{"formula": "TiPt2Zn2", "sg": "C2/m", "xc": "mBEEF", "remark": "doubtful: it includes the strain energy of another functional's geometry", "energy of formation [eV per atom]": -0.69}
{"formula": "Au-Ag-In compound Au3Ag5In4", "sg": "P3m1, No. 156", "case": "neutral Ag-on-In antisite defect (Ag_In) (site 2 of 4), cell size N_atoms = 48", "xc": "DFT-r2SCAN", "mean outward shift of the defect site's first shell of neighbours [Å]": -0.025, "largest shift of a host atom [Å]": 0.056}
{"formula": "Hf2SSe3", "case": "Sb substituting for Se (site 1 of 3) in a sheet, 1 in 18", "xc": "DFT-PBEsol", "remark": "doubtful", "substitution energy [eV]": 2.60}
{"formula": "monoclinic lanthanum orthoniobate", "case": "Re at the Nb position (Re_Nb), 1/4 substitution", "xc": "DFT-PBEsol", "remark": "doubtful: the result may have an error that comes from the set-up or the analysis", "largest spin moment on one atom [μB]": 0.894}
{"formula": "Ba-Ag-Al compound BaAg2Al2", "sg": "I4/mmm, No. 139", "xc": "MS-B86bl", "density of states within about 0.4 eV of the Fermi level [states/eV per atom]": 0.542}
{"formula": "Ir-Rh-Ni-Pt compound Ir4Rh6Ni3Pt", "sg": "P1, No. 1", "xc": "DFT-r2SCAN", "density of states within about 0.4 eV of the Fermi level [states/eV per atom]": 1.327, "energy of mixing from Ir2Rh3Pt2 and Ir2Rh3Ni2 in the C2/m structure [meV/atom]": 1.917}
{"formula": "barium strontium magnesium arsenide (BaSrMgAs2)", "sg": "Cmc2_1, No. 36", "xc": "DFT-r2SCAN", "hole mass (harmonic mean over directions) [m_e]": 0.492}
{"formula": "SrSc2Te4", "sg": "P21/m", "case": "neutral Te vacancy (next to 4 Sc), 28-atom cell", "xc": "HLE17", "calculated widest gap near the Fermi level [eV]": 0.780, "calculated gap between filled and empty levels [eV]": 0.000}
{"formula": "Ta2Ru", "sg": "P4/mmm", "case": "(110) surface, 9.0 Å film", "xc": "PET-OMAD-S (machine-learned potential)", "surface energy [J/m²]": 2.55}
{"formula": "Mg-Ta-Pd compound Mg2TaPd9", "sg": "P4/mmm, No. 123", "xc": "DFT-r2SCAN", "lattice constant a [Å]": 3.925, "lattice constant c [Å]": 11.86}
{"formula": "Fe-Co-Pt-Ni compound Fe4Co4PtNi", "sg": "Amm2, No. 38", "case": "(0 1 0) slab, 5.4 Å slab", "xc": "BLYP", "net moment [μB per atom]": 1.94}
{"formula": "RhTeCl", "case": "neutral Rh vacancy in a sheet, 36-atom cell", "xc": "DFT-r2SCAN", "height between the outermost atoms [Å]": 2.936, "mean outward shift of the defect site's first shell of neighbours [Å]": -0.002, "largest shift of a host atom [Å]": 0.534}
{"formula": "W3TaS3Se5", "sg": "P1, No. 1", "case": "Bi at the W position (Bi_W) (next to 1 S and 5 Se), 1/6 substitution", "xc": "r2SCAN+rVV10", "density of states within about 0.4 eV of the Fermi level [states/eV per atom]": 0.412}
{"formula": "BiSeBr (bismuth selenide bromide)", "case": "Sb at the Se position (Sb_Se) in a sheet, 1/12 substitution", "xc": "DFT-PBEsol", "net spin moment of the cell [μB]": 1, "largest spin moment on one atom [μB]": 0.223}
{"formula": "CdBaOPo", "sg": "P6_3mc, No. 186", "xc": "DFT-PBEsol", "bulk modulus [GPa]": 40}
{"formula": "alpha-nickel(II) molybdate", "sg": "C2/m, No. 12", "lab value": "ordered moment = 1.45 μB (for Ni, 1.5 K, neutron powder diffraction)", "xc": "PBEsol+U", "largest spin moment on one atom [μB]": 1.691}